First-principles data

## Nb6Mo5Co (space group Immm)
DFT-PBEsol results
atomic volume: 15.9 Å^3/atom

## thortveitite-type In₂Si₂O₇, ε_[001] = -1%, uniaxial
DFT-PBEsol results
atomic volume: 12.0 Å^3/atom
lab value: unstrained In2Si2O7 (C2/m): volume 11.89 Å³/atom (300 K, diffraction)

## C₃₂H₃₀O₈S₂ (space group P1̄), at 0.5 GPa
PET-OMAD-S+D3(BJ) (machine-learned potential) results
atomic volume: 8.9 Å^3/atom
lab value: C32H30O8S2 (P-1) at ambient pressure: volume 9.78 Å³/atom (100 K, diffraction)

## Hg₅CdS₃Se₃ (space group P3m1)
DFT (r2SCAN) results
atomic volume: 27.8 Å^3/atom

## CuSiP₂ (space group I4̄2d)
SG4 results
atomic volume: 17.4 Å^3/atom

## CoNi₄Cu₃ intermetallic (space group P2/m), (001) plane strained biaxially by -1%
EAM (force field) results
atomic volume: 11.1 Å^3/atom

## Fe2CoNi9 (space group P4/mmm)
MACE-MPA-0 (machine-learned potential) results
atomic volume: 11.1 Å^3/atom

## LaGe₄C₄ (space group P6̄m2)
PET-OMAD-S (machine-learned potential) results
atomic volume: 19.5 Å^3/atom

## indium gallium arsenide (In₃Ga₂As₅) (space group C2)
DFT (r2SCAN) results
atomic volume: 26.0 Å^3/atom

## tungsten germanide (WGe₂) (space group P6₂22)
DFT-PBEsol results
atomic volume: 14.9 Å^3/atom

## CsGeSbI₆ (space group P312)
MACE-MPA-0 (machine-learned potential) results
atomic volume: 52.6 Å^3/atom

## U3Si (space group I4/mcm)
DFT-PBEsol results
atomic volume: 18.4 Å^3/atom
lab value: volume 19.77 Å³/atom (diffraction)